{"formula": "AlW2Mo3", "sg": "Pm", "case": "-1% (100) biaxial strain", "xc": "PBEsol", "density of states within about 0.2 eV of the Fermi level [states/eV per atom]": 0.531, "energy relative to the unstrained cell [meV/atom]": 4.643, "mean in-plane stress, positive in tension [GPa]": -4.757}
{"formula": "ordered In0.2Ga0.2Al0.6P", "sg": "Imm2", "xc": "PBEsol", "longest distance from In to its first shell of neighbours [Å]": 2.513}
{"formula": "germanium(IV) sulfide", "sg": "Ibam", "case": "-1.2% (001) biaxial strain", "xc": "r²SCAN+D3(BJ)", "lattice constant a [Å]": 5.868, "lattice constant b [Å]": 8.809, "lattice constant c [Å]": 5.857, "density [g/cm³]": 3.000, "mean distance to the nearest neighbour [Å]": 2.226, "shortest distance from Ge to its first shell of neighbours [Å]": 2.226, "expt.": "unstrained GeS2 (orthorhombic, Fdd2): density 2.94 g/cm³ (single crystal)"}
{"formula": "BaSrAl7Ge", "sg": "P4mm", "xc": "PBE", "formation energy [eV per atom]": -0.26}
{"formula": "CdIn2SnO6", "sg": "P-6m2", "xc": "PBEsol", "formation energy [eV per atom]": -1.37}
{"formula": "ordered Hf0.5Ti0.5NCl", "case": "freestanding sheet, lattice parameters set to HfZrN2Cl2 values", "xc": "PBE", "remark": "doubtful", "ionization energy [eV]": 7.21}
{"formula": "Ti3CuAl2", "sg": "P2/m", "xc": "PET-OMat-S (machine-learned potential)", "lowest optical phonon at the zone centre (negative if imaginary) [cm⁻¹]": 98.49}
{"formula": "ordered Ge0.25Si0.75", "sg": "P3m1", "case": "+2.4% (0001) biaxial strain", "xc": "Tersoff (force field)", "energy relative to the unstrained cell [meV/atom]": 14.77, "mean in-plane stress, positive in tension [GPa]": 4.624}
{"formula": "InGaAlSb3", "sg": "P3m1", "case": "+1.5% biaxial strain in the (0001) plane, other dimensions held", "xc": "PBE0", "theoretical band gap [eV]": 0.00}
{"formula": "ordered TiS0.5TeSe0.5", "case": "freestanding sheet, -0.5% in-plane biaxial strain", "xc": "revPBE", "work function [eV]": 4.86}
{"formula": "ordered Hf0.75Zr0.25O2", "sg": "Pmm2", "case": "+1.5% (010) biaxial strain", "xc": "r²SCAN+rVV10", "theoretical band gap [eV]": 4.96}
{"formula": "Rb2Nb4V2O13", "sg": "C2/m", "xc": "PBE+U", "largest spin moment on one atom [μB]": 2.540}
{"formula": "Na3Cl2Br", "sg": "P-6m2", "case": "-3% biaxial strain in the (0001) plane", "xc": "HSE06+D3(BJ)", "theoretical smallest direct gap [eV]": 5.155}
{"formula": "GaScAl2O6", "sg": "R3", "case": "-1% biaxial strain in the (0001) plane", "xc": "PBEsol", "volume [Å³ per atom]": 9.4}
{"formula": "L12 PtNi3", "case": "lattice parameters set to PtCu3 values", "xc": "PBE", "remark": "doubtful", "density of states within about 0.2 eV of the Fermi level [states/eV per atom]": 1.695, "mean Fermi velocity [10⁵ m/s]": 2.235}
{"formula": "Ti2TaMo3", "sg": "Cmmm", "case": "+2% biaxial strain in the (001) plane", "xc": "vdW-DF-C09", "theoretical band gap [eV]": 0.00}
{"formula": "VNbN2", "sg": "P321", "case": "on the lattice of TaNbN2", "xc": "PBE", "theoretical band gap [eV]": 0.00}
{"formula": "ordered Mg0.5Zn0.5Se", "sg": "P3m1", "case": "-0.8% (0001) biaxial strain", "xc": "PBEsol", "lattice constant a [Å]": 4.048, "lattice constant c [Å]": 6.748, "density [g/cm³]": 4.293, "mean distance to the nearest neighbour [Å]": 2.465, "shortest distance from Mg to its first shell of neighbours [Å]": 2.519, "longest distance from Mg to its first shell of neighbours [Å]": 2.579}
{"formula": "NiPd", "sg": "R-3m", "xc": "PBE", "volume [Å³ per atom]": 13.3}
{"formula": "ordered Ba0.5Sr0.5TiO3", "sg": "P4/mmm", "case": "P = 6 GPa", "xc": "PBEsol+U", "remark": "doubtful", "hole mass (harmonic mean over directions) [m_e]": 1.087}
{"formula": "hexagonal lanthanum oxysulfide", "xc": "PBE", "volume [Å³ per atom]": 20.1, "expt.": "volume 19.70 Å³/atom (diffraction)"}
{"formula": "PdFe2", "sg": "C2/m", "xc": "PET-OMat-S (machine-learned potential)", "remark": "not the ground state; doubtful: it relaxed to a cell whose proportions differ from the given one's by over 8%", "volume [Å³ per atom]": 13.2}
{"formula": "W2CoNi", "sg": "Pmmm", "xc": "PBE", "density [g/cm³]": 15.17, "mean distance to the nearest neighbour [Å]": 2.647, "lattice constant a [Å]": 2.671, "lattice constant b [Å]": 3.727, "lattice constant c [Å]": 5.336, "mean distance from the Co site to its 12 nearest neighbours [Å]": 2.654}
{"formula": "Sn2CO6", "sg": "C222", "xc": "r²SCAN", "remark": "doubtful: it includes the strain energy of another functional's geometry", "formation energy [eV per atom]": -1.19}